Calculations on fcc Ni with CHGNet 0.3.0 (machine-learned potential) yield a cell volume per atom of 10.8 Å³/atom. In experiments on Ni (Fm-3m), the volume is 10.94 Å³/atom (diffraction).
Calculations on the ordered In0.6Ga0.4P0.2As0.8(11-20) surface in R3m (slab thickness = 4.2 Å) with DFT (PBE) yield a surface energy of 0.38 J m⁻².
With HSE03, we obtain for the LiAlS2(11-20) surface in P3m1 (slab thickness = 9.4 Å) an electron affinity of 3.48 eV.
Calculations on AuAgIn in F-43m with PET-OMat-S (machine-learned potential) yield an incompressibility of 62 GPa.